Computed values

Within r²SCAN, SrMgAg2 (#194) is found to have a unscreened plasma energy of free electrons of 5.60 eV, a least unscreened plasma energy over polarisations of 4.23 eV, a lowest plasmon of 4.31 eV, a width of clear window above plasmon of 0.00 eV, a plasmonic quality −ε1/ε2 at 633 nm of 2.0 and a sunlight absorbed by an opaque piece of 22 %. Within r²SCAN, Sc2AuAlC (#123) is found to have a permittivity at 633 nm (ε1) of -1.2 and a permittivity at 633 nm (ε2) of 13. KAgB2Br8 (#148) was studied in HSE, where its computed least direct gap equals 4.89 eV and its computed band gap with spin-orbit coupling equals 4.69 eV. Tl2Cu2ThSe4 (#12) was studied in r2SCAN+rVV10, where its hole mass (along b) equals 0.66 m_e, its hole mass (at 12° from a) equals 3.4 m_e and its hole mass (at 12° from the normal to the ab plane) equals 10 m_e. Ni2Te3 (#167) was studied in r²SCAN, where its shear modulus equals 29.7 GPa, its Young's modulus equals 79.6 GPa, its Poisson ratio equals 0.34, its density equals 7.70 g/cm³, its hydrostatic bulk modulus equals 82.0 GPa and its universal anisotropy index equals 0.87. Measurements on NiTe1.5 (alloy) find a density of 7.87 g/cm³ (powder, X-ray density). CaPt2Al2 (#129) was studied in r²SCAN, where its reflectance (450 nm) equals 58 %, its reflectance (550 nm) equals 68 %, its reflectance (633 nm) equals 72 % and its reflectance (650 nm) equals 71 %. Within r²SCAN, BiMo2S2 (#11) is found to have an elastic constant (C44) of 58.1 GPa, an elastic constant (C55) of 31.1 GPa, an elastic constant (C66) of 46.0 GPa, an elastic constant (C15) of 5.3 GPa, an elastic constant (C25) of -3.9 GPa and an elastic constant (C35) of 20.6 GPa. Rb3K3NiBr8 (#166) was studied in r2SCAN+U+rVV10, where its electron density of states mass equals 5.3 m_e, its effective density of conduction states at 300 K equals 3.1e+20 per cm³, its distance to the next conduction band of its spin equals 0.00 eV, its distance to the conduction bottom of the other spin equals 1.13 eV, its hole mass equals 21 m_e and its hole density of states mass equals 10 m_e. FeIr3 (#44) was studied in r²SCAN, where its shear modulus equals 156 GPa, its Young's modulus equals 400 GPa, its Poisson ratio equals 0.29, its density equals 19 g/cm³, its hydrostatic bulk modulus equals 311 GPa and its universal anisotropy index equals 0.19. When FeIr3 (chengdeite, Pm-3m) is measured, the density is 19.3 g/cm³ (X-ray density). Within r²SCAN, ScIrGa2 (#63) is found to have a states at Fermi level with spin-orbit coupling of 0.54 per eV per atom. Within r2SCAN+U+rVV10 shifted to the HSE06 gap, β-TiCl3 (#193) is found to have a refractive index at long wavelengths of 1.95, an electronic permittivity of 3.81, a refractive index at 589 nm of 2.02, a birefringence at long wavelengths of 0.202, a birefringence at 589 nm of 0.245 and an onset of direct absorption at 1 per μm of 4.01 eV. In experiments on TiCl3 (P63/mcm), the refractive index is 1.85 (at 700 nm, optical interference during film growth). Within r²SCAN, Mg5In2 (Ibam) is found to have a states at the Fermi level per eV per atom of its element (In 5s) of 0.049 and a states at the Fermi level per eV per atom of its element (In 5p) of 0.64. Hf2ON2 (#139) was studied in r2SCAN shifted to the HSE06 gap, where its refractive index at long wavelengths equals 2.18, its electronic permittivity equals 4.75, its refractive index at 589 nm equals 2.27, its birefringence at long wavelengths equals 0.248, its birefringence at 589 nm equals 0.319 and its Abbe number equals 17. Within r²SCAN, Nb3WMn8 (#156) is found to have a plasma frequency of 1.61 eV, a rms Fermi velocity of 1.44 ×10⁵ m/s, a resistivity times mean free path of 30.1 ×10⁻¹⁶ Ω m², a lowest plasma frequency of 1.44 eV, a highest plasma frequency of 1.89 eV and a resistivity times mean free path along best axis of 22.8 ×10⁻¹⁶ Ω m². BaMg2Zn6 (#71) was studied in r²SCAN, where its wavelength (dip in reflectance) equals 650 nm and its reflectance (dip in reflectance) equals 64 %. Y2Bi2O (C2/m) was studied in r2SCAN+rVV10, where its colour CIELAB (L*) equals 70, its colour CIELAB (a*) equals -1, its colour CIELAB (b*) equals 0.00 and its colour CIELAB (C*) equals 1.